When MgAuGa (F$\bar{4}$3m) is calculated with DFT (r2SCAN), the shear modulus of elasticity is 21.9 GPa and the Young's modulus E is 60 GPa.
We ran r2SCAN+rVV10 on Cu$_{2}$MgGeSe$_{4}$ (I$\bar{4}$) and found that its formation enthalpy is -0.56 eV/atom.
When AgCu$_{3}$V$_{4}$O$_{12}$ (Im$\bar{3}$) is calculated with DFT-PBE, the V/N is 9.8 Å^3/atom. Experiment gives it a volume of 9.64 Å³/atom (300 K, diffraction).
We ran DFT (r2SCAN) on Al2SnO5 (C2/c) and found that its shear modulus of elasticity is 121 GPa and its Young's modulus E is 306 GPa.
We ran DFT (r2SCAN) on Sc2CoIn (P4/mmm) (remark: the magnetic order is undecided) and found that its net spin moment is 0.25 μ_B/atom.
When monoclinic KClO$_{3}$ (P2$_{1}$/m) is calculated with DFT (r2SCAN), the V/N is 17.0 Å^3/atom. In the lab, KClO3 (P21/m) shows a volume of 17.05 Å³/atom (diffraction).
When Li$_{3}$Pb (Fm$\bar{3}$m) is calculated with DFT (r2SCAN), the net spin moment is 0.00 μ_B/atom.
We ran r2SCAN+U on Sr$_{2}$Co(BO$_{3}$)$_{2}$ (C2/m) and found that its V/N is 11.4 Å^3/atom.
We ran r2SCAN+U on Ba$_{2}$NiReO$_{6}$ (Fm$\bar{3}$m) and found that its V/N is 13.1 Å^3/atom.
When CsTeClF$_{6}$ (R3m) is calculated with DFT (r2SCAN), the formation enthalpy is -2.16 eV/atom.
We ran r2SCAN+rVV10 on PdCl$_{2}$ (R$\bar{3}$m) and found that its crystal density is 4.50 g/cc, its formation energy ΔE$_{cp}$ relative to the most competing phases is 68 meV/atom and its crystal binding energy relative to isolated atoms is 3.00 eV/atom. As measured, PdCl2 (phase not stated) has a cohesive energy of 2.83 eV per atom (heats of formation). As measured, PdCl2 (rhombic, Pnnm) has a density of 4 g/cm³.
When Th2AsN2 (P-3m1) is calculated with r2SCAN+rVV10, the formation enthalpy is -1.72 eV/atom.